Calculated properties

With r2SCANh, we obtain for Ga6InP4Sb3 (space group Cm) (+0.5% strain applied along the [010] axis) a computed direct gap Eg,dir of 0.853 eV and a median optical transition energy of 4.350 eV. Calculations on AlAsSiS (space group P3m1) (-1% isotropic strain within the (0001) plane) with rMGGAC yield a computed direct gap Eg,dir of 2.761 eV. With HISS, we obtain for ordered In0.4Al0.6As0.2P0.8 (space group R3m) a computed direct gap Eg,dir of 2.444 eV and a hole effective mass (harmonic mean over directions) of 0.299 m_0. Calculations on n = 2 Ruddlesden–Popper Hf2Ba3S7 with B3LYP yield a computed direct gap Eg,dir of 2.252 eV. With r2SCAN+D3(BJ)-ATM, we obtain for C10H10F4N2Zn (space group P21/c) a computed direct gap Eg,dir of 3.015 eV. With HSE06+D3(BJ), we obtain for CBr3F (space group Pnma) (pressurized to 1.5 GPa) a computed direct gap Eg,dir of 4.736 eV. Calculations on ZrIn2F6 (space group P-31m) (pressurized to 3 GPa) with GLLB-SC yield a computed direct gap Eg,dir of 3.328 eV. With HSE06, we obtain for Al4B3P3As4 (space group R3m) (+1.5% uniaxial strain along [0001], other dimensions held) a computed direct gap Eg,dir of 1.319 eV. Calculations on BiPbSbTe4 (space group P21/m) with mTASK yield a computed direct gap Eg,dir of 1.092 eV. With HSE06, we obtain for MgAu2SiS4 (space group I-42m) a computed direct gap Eg,dir of 1.656 eV and a hole effective mass (harmonic mean over directions) of 0.500 m_0. Calculations on ordered Cd0.1Hg0.1Zn0.8Se0.6Te0.4 (space group C2) with r2SCAN yield a computed direct gap Eg,dir of 1.039 eV. Calculations on ordered Sr0.5Ca0.5Se2 (space group P4/nbm) (same cell size and shape as SrCaTe4) with HSE12s yield a computed direct gap Eg,dir of 2.180 eV and a median optical transition energy of 5.706 eV. Calculations on Li2GeBr4 (space group I4/mmm) with HSE06 yield a computed direct gap Eg,dir of 1.757 eV and a hole effective mass (harmonic mean over directions) of 0.182 m_0. With DD-PBE0, we obtain for C2H6N10S2 (space group P-1) (pressurized to 6 GPa) a computed direct gap Eg,dir of 3.495 eV. Calculations on Al5InAs3P3 (space group P3m1) (under uniaxial strain of -2.25% in the [11-20] direction, other dimensions fixed) with HSE06 yield a computed direct gap Eg,dir of 1.994 eV, a hole effective mass (harmonic mean over directions) of 0.316 m_0, a total energy per atom referenced to zero strain of 5.389 meV atom⁻¹ and a uniaxial tensile stress (negative in compression) of -3.445 GPa. With PBEsol, we obtain for In2Sr2Se5 (space group Ima2) a computed direct gap Eg,dir of 0.307 eV. With MVS, we obtain for C6H5FN2O2 (space group P21/c) a computed direct gap Eg,dir of 2.800 eV. Calculations on TeBr (space group P-1) (same cell size and shape as TeI) with GW (G₀W₀@PBE) yield a computed direct gap Eg,dir of 1.864 eV. With PBEsol+D3, we obtain for BiInSr2O2Te3 (space group Cm) a computed direct gap Eg,dir of 0.616 eV. Calculations on Sn2H4O2SSe (space group Pc) with optB88-vdW yield a computed direct gap Eg,dir of 2.363 eV. With GW (G₀W₀@r2SCAN), we obtain for Hf2Ca2S3O3 (space group Fmm2) a computed direct gap Eg,dir of 3.216 eV. Calculations on trirutile-type Ta2MgO6 with r2SCAN yield a computed direct gap Eg,dir of 3.437 eV. Experiment gives Ta2MgO6 (P42/mnm) an optical gap of 4.28 eV (at an unstated temperature, from the absorption edge in transmission, on a single crystal). Calculations on ordered Cd0.4Zn0.6Se0.6Te0.4 (space group R3m) (pressurized to 1.5 GPa) with HSE06 yield a computed direct gap Eg,dir of 0.897 eV. With PBEsol, we obtain for chalcopyrite GaCuSe2 (space group I-42d) (-0.8% isotropic strain within the (110) plane) (remark: doubtful: the gap is so narrow that the bands may be crossed or inverted) a computed direct gap Eg,dir of 0.137 eV. When unstrained GaCuSe2 (chalcopyrite, I-42d) is measured, the band gap is 1.67 eV (direct). With HSE06, we obtain for Na2CsAs (space group Fm-3m) a computed direct gap Eg,dir of 1.187 eV and a hole effective mass (harmonic mean over directions) of 0.265 m_0. Calculations on Ga6InAs7 (space group R3) (same cell size and shape as InGa6P7) with HISS yield a computed direct gap Eg,dir of 2.470 eV and a hole effective mass (harmonic mean over directions) of 0.177 m_0. Calculations on C7H6ClN3O4S2 (space group P1) (+1.5% biaxial strain in the (001) plane) with r2SCAN+D3(BJ)-ATM yield a computed direct gap Eg,dir of 3.773 eV. With HSE06, we obtain for TlY2CsTe4 (space group P-6m2) a computed direct gap Eg,dir of 2.569 eV and a hole effective mass (harmonic mean over directions) of 0.629 m_0. Calculations on Pb4ZnSe2Te3 (space group I4mm) with HSE06 yield a computed direct gap Eg,dir of 0.941 eV. With r2SCAN+rVV10, we obtain for WSc6O12 (space group R-3) (+1.2% isotropic strain within the (0001) plane) a computed direct gap Eg,dir of 3.759 eV. With SOGGA, we obtain for Zn4CdMg2O7 (space group R3m) a computed direct gap Eg,dir of 0.445 eV. Calculations on C3H6CrN2O6 (space group P21/m) (at 1 GPa) with mBEEF yield a computed direct gap Eg,dir of 1.473 eV.